DFT results

At the HSE06 level, YBO₃ [Cmcm] shows a phonon thermal conductivity κph at 300 K in the best heat-conducting direction, calculated with HSE06 of 9.23 W m⁻¹ K⁻¹.
At the r²SCAN+rVV10 level, Cs2MnSnTe4 [Fddd] shows a mean atomic volume of 41.0 Å^3/atom. When it is measured, the volume is 41.67 Å³/atom (diffraction).
At the HSE06 level, KVTeO₆ [P3̄1c] shows a calculated minimum direct band gap of 3.21 eV and a calculated band-gap energy (incl. SOC) of 3.03 eV.
At the r2SCAN level, Y₄CoCu₃ [Pmm2] (remark: the magnetic order is undecided) shows a net spin moment of 0.07 Bohr magnetons per atom.
According to r²SCAN+rVV10, Ba₂NiZn [Amm2] has a density of 5.08 g/cc, an E_compound − E_competing phases of 101 meV atom⁻¹, a cohesive energy (E_coh) of 2.79 eV/atom and a Fermi-level density of states of 0.68 per eV per atom.
According to r2SCAN, Mg₂Ga₂S₅ [P3̄m1] has a high-frequency dielectric constant ε∞ (r2SCAN) of 5.16.
According to r2SCAN, CuAl₂AsSe₂ [I4̄m2] has a highest principal lattice thermal conductivity (LTC) at 300 K from an r2SCAN phonon BTE calculation of 10.04 W m⁻¹ K⁻¹.
According to r2SCAN, Ba5InI4 [I4/m] has a density of 4.81 g/cc, an E_compound − E_competing phases of -6 meV atom⁻¹, a cohesive energy (E_coh) of 3.18 eV/atom and a Fermi-level density of states of 0.33 per eV per atom.